Calculated properties

In₃AlAsSb₃ (space group Amm2), zinc on the aluminum site, 1 out of 4 by HSE06 → calculated widest gap near the Fermi level 0.259 eV, calculated gap between filled and empty levels 0.000 eV
Mg₄HfSnO₈ (space group F4̄3m), neutral magnesium vacancy, 28-atom simulation cell by HISS → calculated widest gap near the Fermi level 2.174 eV, calculated gap between filled and empty levels 2.025 eV, net spin moment of the cell 2 μB, largest spin moment on one atom 0.509 μB
Ag₂HgSiS₂Se₂ (space group C2) by HSE06 → calculated widest gap near the Fermi level 1.229 eV, calculated gap between filled and empty levels 1.229 eV
orthorhombic perovskite KNbO₃, cesium on the potassium site, 16.7% Cs-doped by DSH → calculated widest gap near the Fermi level 4.867 eV, calculated gap between filled and empty levels 4.867 eV
Cs₄Cl₃Br (space group Pm3̄m), sulfur on the bromine site, 1 out of 4 by RS-DDH (remark: doubtful) → calculated widest gap near the Fermi level 4.053 eV, calculated gap between filled and empty levels 4.053 eV
titanite-type CaGe₂O₅ (space group C2/c) by AM05+U → calculated widest gap near the Fermi level 2.822 eV, calculated gap between filled and empty levels 2.822 eV
PbCO₂Cl (space group C2/m), iodine on the chlorine site, 1 out of 8 by DD-RSH-CAM → calculated widest gap near the Fermi level 5.165 eV, calculated gap between filled and empty levels 5.165 eV
ScGa₂AlN₄ (space group Cmmm) by RS-DDH → calculated widest gap near the Fermi level 1.537 eV, calculated gap between filled and empty levels 1.537 eV
Zn6S5Te (space group R3), P substituting for S (site 3 of 3), 1 in 20 by HSE12s → calculated widest gap near the Fermi level 2.337 eV, largest spin moment on one atom 0.182 μB
TiO₂-II, silver on the titanium site, 12.5% Ag-doped by HSE06 → calculated widest gap near the Fermi level 1.868 eV, calculated gap between filled and empty levels 1.026 eV, net spin moment of the cell 0.998 μB, largest spin moment on one atom 0.322 μB; vs observed: TiO2 (Pbcn): band gap 3.18 eV (powder, nanostructure, valence-loss EELS and UV-VIS diffuse reflectance)
MgCd₃Hg₂Te₆ (space group P1), phosphorus on the tellurium site (site 1 of 6), 1 out of 12 by r2SCAN → calculated widest gap near the Fermi level 0.649 eV, calculated gap between filled and empty levels 0.000 eV
InGa₇P₆Sb₂ (space group Pm) by r2SCAN → calculated widest gap near the Fermi level 0.747 eV, calculated gap between filled and empty levels 0.747 eV
In₃Al₂AsSb₄ (space group C2), silicon on the antimony site (site 3 of 4), 1 out of 12 by HSE06 → calculated widest gap near the Fermi level 0.774 eV, calculated gap between filled and empty levels 0.000 eV
Ba₂Bi₂O₇ (space group Imma), arsenic on the bismuth site (site 1 of 2), 1 out of 8 by HSE06 → calculated widest gap near the Fermi level 1.446 eV, calculated gap between filled and empty levels 1.446 eV
zircon LuVO₄, tungsten on the lutetium site, 16.7% W-doped by HSE06 (remark: doubtful) → calculated widest gap near the Fermi level 2.072 eV; vs observed: undoped LuVO4 (I41/amd): band gap 3.79 eV (normal-incidence reflectance maximum)
CaB2S4 (space group Cc), neutral S vacancy (site 4 of 4), 42-atom cell by r2SCAN → calculated widest gap near the Fermi level 2.439 eV, calculated gap between filled and empty levels 2.439 eV